DFT results

yttrium copper phosphide YCuP2 (P4/nmm); PBE; volume 17.0 Å³/atom; vs expt.: YCuP2 (Cmme): volume 17.13 Å³/atom (diffraction)
LiVBO4 (Cmcm); r2SCAN+U; volume 8.3 Å³/atom
cesium lead fluoride CsPb2F5 (I4/mcm); PBE; volume 21.9 Å³/atom
KMnCl4 (P21/c); r2SCAN+U+rVV10; volume 26.4 Å³/atom
Y-Re-Os compound Y2ReOs3 (P63/mmc); PBE; volume 18.3 Å³/atom
LiPbBr3 (R3c); r2SCAN+rVV10; volume 28.6 Å³/atom
CsMnHfAsS2 (Cmcm); r2SCAN+rVV10; volume 25.5 Å³/atom
BaMg(BF4)F3 (R-3); r2SCAN; volume 13.7 Å³/atom
lithium aluminum chromium oxide LiAl3Cr2O8 (Imm2); r2SCAN+U; volume 9.4 Å³/atom
ThCoAl (Pnma), no spin; r2SCAN; volume 18.9 Å³/atom
lithium titanium oxide Li3Ti2O5 (Cm); r2SCAN+U; volume 8.9 Å³/atom
Rb4IBr3 (Im-3m); rev-vdW-DF2; volume 36.4 Å³/atom
CsBeAlF6 (P21/m); r2SCAN; volume 14.8 Å³/atom
SmAgAs2 (Pnma); r2SCAN; volume 21.3 Å³/atom
CrPuO6 (P42/m); r2SCAN+U; volume 18.4 Å³/atom
Ce2MgFe2 (P4/mbm); r2SCAN; volume 22.1 Å³/atom
Zr-Ti-Pt compound Zr3Ti2Pt3 (P63/mcm); r2SCAN; volume 18.4 Å³/atom
Na3GeSe3 (P21/c); r2SCAN+rVV10; volume 25.1 Å³/atom
Sc-Au-Zn compound Sc3Au4Zn2 (Amm2); r2SCAN; volume 18.4 Å³/atom
copper manganese fluoride CuMnF5 (C2/c); r2SCAN; volume 13.2 Å³/atom
calcium superoxide (Ca(O2)2) (I4/mcm); r2SCAN; volume 12.9 Å³/atom
GdIrPt (P4122); r2SCAN; volume 18.4 Å³/atom
lanthanum osmium oxide LaOs2O6 (P21/m); r2SCAN; volume 12.5 Å³/atom
K-Rh compound K3Rh (Fm-3m); r2SCANh; volume 31.9 Å³/atom